Calculated properties

r²SCAN+D3(BJ) predicts that Hf2ZrSe2Te4 (#156) (+0.8% uniaxial strain along [11-20]) has a density of states within about 0.2 eV of the Fermi energy of 0.145 states/eV per atom, an E(ε) − E(0) of 0.491 meV atom⁻¹ and a longitudinal stress in uniaxial tension (+) or compression (−) of 0.702 GPa.
DFT (PBEsol) predicts that TiO2-II (+2.4% uniaxial strain along [010]) has a static dielectric constant of 66. In experiments on unstrained TiO2 (rutile, P42/mnm), the static permittivity is 173 (single crystal, along the principal crystal axis).
DFT (PBEsol) gives KRbI2O6 (Pm) (remark: doubtful: the cell and its end members may not have kept one structure) a ΔH_mix relative to RbIO3 (Pmn21) and KIO3 (Pmn21) of 0.795 meV atom⁻¹.
r2SCAN meta-GGA predicts that Sc3RuAl3Sn2 (#189) has a computed electronic band gap of 0.0 eV.
r2SCAN meta-GGA gives RuSn2 (#140) a lattice constant a of 6.381 Å, a lattice parameter c of 5.767 Å, a ρ of 9.575 g cm⁻³ and an average nearest-neighbor distance of 2.789 Å. Measurements on it find a = 6.389, c = 5.693 Å (diffraction).
MGGAC gives SrCaBi4O8 (#8) (+1.2% biaxial strain in the (100) plane) a computed smallest direct gap of 3.517 eV.
PET-OMAD-S (machine-learned potential) gives Pt2AlGe (#26) a volume of 16 Å³/atom.
BEEF-vdW gives In3AsS2Se4 (#8) (on the lattice of Sb3AsS2Se4) a computed smallest direct gap of 0.554 eV.